We ran PBE on CsCo2S2 in I4/mmm and found that its max. atomic moment is 0.80 μ_B, its magnetization is 0.21 T, its magnitude of the spin polarization at the Fermi level is 52 % and its energy by which FM order is favored over the best competing order is 2 meV per magnetic atom.
When K2CuSb in Cmcm, No. 63 (start: r²SCAN) is calculated with GW (G0W0 from r2SCAN), the calculated E_g is 1.89 eV.
We ran PBE on NbMnC2 in P-6m2 and found that its bulk modulus B is 304 GPa.
We ran r2SCAN+rVV10 on LuYCu2Te4 in P2/m, No. 10 and found that its crystallographic density D_x is 6.96 g/cm3, its decomposition energy ΔE_d (compound minus competing phases) is 31 meV per atom and its E_coh per atom is 4.41 eV atom⁻¹.
We ran r2SCAN on Pd2CuAl in P4/mmm and found that its magnetic moment per atom is 0.00 μB/atom.
When rhombohedral perovskite cesium germanium tribromide is calculated with PBE, the crystallographic density D_x is 3.87 g/cm3, the decomposition energy ΔE_d (compound minus competing phases) is -53 meV per atom and the E_coh per atom is 2.86 eV atom⁻¹.
We ran r2SCAN+U on SrCoF6 in R-3, No. 148 (remark: the magnetic order is undecided) and found that its magnetic moment per atom is 0.12 μB/atom.
When CuTa2O6 in P42/mnm is calculated with r2SCAN, the E_f is -2.54 eV atom⁻¹.
As measured, HgCdO2 (C2/m) has a volume of 15.04 Å³/atom (diffraction). When HgCdO2 in C2/m, No. 12 is calculated with r2SCAN+rVV10, the mean atomic volume is 15.0 A^3/atom.
We ran r2SCAN on L21 Rh2CoSn and found that its calculated E_g is 0.00 eV.
When Na6O(CO3)2 in P-3, No. 147 is calculated with PBE, the mean atomic volume is 13.6 A^3/atom.
As measured, LiMoP2O7 (P21) has a volume of 12.40 Å³/atom (diffraction). We ran r2SCAN+U on LiMoP2O7 in P1, No. 1 and found that its mean atomic volume is 12.3 A^3/atom.